First-principles data

| crystal | symmetry | case | theory | remark | result | experimental value |
|---|---|---|---|---|---|---|
| CdHgTe2 | P3m1 | - | PET-OMAD-S (machine-learned potential) | - | orientation-averaged phonon thermal conductivity at 300 K 1.291 W/(m·K); phonon thermal conductivity perpendicular to the c-axis at 300 K 1.323 W/(m·K); c-axis κ_lat at 300 K 1.225 W/(m·K); average lattice thermal conductivity of the isotopically pure crystal at 300 K 1.296 W/(m·K) | - |
| CdHgZn6S8 | P3m1 | - | r2SCAN meta-GGA | doubtful | orientation-averaged phonon thermal conductivity at 300 K 3.553 W/(m·K); c-axis κ_lat at 300 K 1.485 W/(m·K); average lattice thermal conductivity of the isotopically pure crystal at 300 K 3.690 W/(m·K) | - |
| MgZn2SSe2 | Imm2 | - | r2SCAN meta-GGA | - | orientation-averaged phonon thermal conductivity at 300 K 12.72 W/(m·K); average lattice thermal conductivity of the isotopically pure crystal at 300 K 13.29 W/(m·K) | - |
| Mg2ZnN2 | I4/mmm | - | r2SCAN meta-GGA | - | orientation-averaged phonon thermal conductivity at 300 K 17.87 W/(m·K); phonon thermal conductivity perpendicular to the c-axis at 300 K 16.61 W/(m·K); c-axis κ_lat at 300 K 20.38 W/(m·K); average lattice thermal conductivity of the isotopically pure crystal at 300 K 19.05 W/(m·K) | - |
| MgZn2S2Se | P3m1 | -0.5% (0001) biaxial strain | PET-OMat-S (machine-learned potential) | - | orientation-averaged phonon thermal conductivity at 300 K 12.24 W/(m·K); phonon thermal conductivity perpendicular to the c-axis at 300 K 13.66 W/(m·K); c-axis κ_lat at 300 K 9.421 W/(m·K); average lattice thermal conductivity of the isotopically pure crystal at 300 K 12.82 W/(m·K) | - |
| BeZnSeTe | P3m1 | at 1 gigapascals | DFT (PBEsol) | - | orientation-averaged phonon thermal conductivity at 300 K 22.17 W/(m·K); phonon thermal conductivity perpendicular to the c-axis at 300 K 23.90 W/(m·K); c-axis κ_lat at 300 K 18.71 W/(m·K); average lattice thermal conductivity of the isotopically pure crystal at 300 K 24.42 W/(m·K) | - |
| skippenite (Bi2Se2Te) | - | at 3 gigapascals | PET-MAD-S 1.6+D3(BJ) (machine-learned potential) | - | orientation-averaged phonon thermal conductivity at 300 K 3.028 W/(m·K); phonon thermal conductivity perpendicular to the c-axis at 300 K 3.351 W/(m·K); c-axis κ_lat at 300 K 2.383 W/(m·K); average lattice thermal conductivity of the isotopically pure crystal at 300 K 3.061 W/(m·K) | Bi2Se2Te (R-3m): thermal conductivity 1.45 W/(m K) (n-type), thermal conductivity 1.45 W/(m K) (total, n-type) |
| MgZrN2 | R-3m | -1% (0001) biaxial strain | PET-OMat-S (machine-learned potential) | - | orientation-averaged phonon thermal conductivity at 300 K 16.50 W/(m·K); phonon thermal conductivity perpendicular to the c-axis at 300 K 19.19 W/(m·K); c-axis κ_lat at 300 K 11.13 W/(m·K); average lattice thermal conductivity of the isotopically pure crystal at 300 K 17.09 W/(m·K) | - |
| In2SbAs | P3m1 | - | PET-OMat-S (machine-learned potential) | - | orientation-averaged phonon thermal conductivity at 300 K 8.185 W/(m·K); phonon thermal conductivity perpendicular to the c-axis at 300 K 8.344 W/(m·K); c-axis κ_lat at 300 K 7.866 W/(m·K); average lattice thermal conductivity of the isotopically pure crystal at 300 K 8.207 W/(m·K) | - |
| MgZnO2 | P4/mmm | at 5 gigapascals | PET-OMat-S (machine-learned potential) | - | orientation-averaged phonon thermal conductivity at 300 K 16.56 W/(m·K); phonon thermal conductivity perpendicular to the c-axis at 300 K 17.41 W/(m·K); c-axis κ_lat at 300 K 14.86 W/(m·K); average lattice thermal conductivity of the isotopically pure crystal at 300 K 17.04 W/(m·K) | - |
| Ag2InGaO4 | R-3m | m/n superlattice, m = 1, n = 1 | r2SCAN meta-GGA | doubtful | orientation-averaged phonon thermal conductivity at 300 K 12.22 W/(m·K); c-axis κ_lat at 300 K 12.32 W/(m·K); average lattice thermal conductivity of the isotopically pure crystal at 300 K 12.32 W/(m·K) | - |
| cubic CdS | F-43m | - | PET-OMAD-S+D3(BJ) (machine-learned potential) | - | orientation-averaged phonon thermal conductivity at 300 K 13.11 W/(m·K); average lattice thermal conductivity of the isotopically pure crystal at 300 K 13.77 W/(m·K) | CdS (P63mc): thermal conductivity 20 W/(m K) (283 K, handbook value) |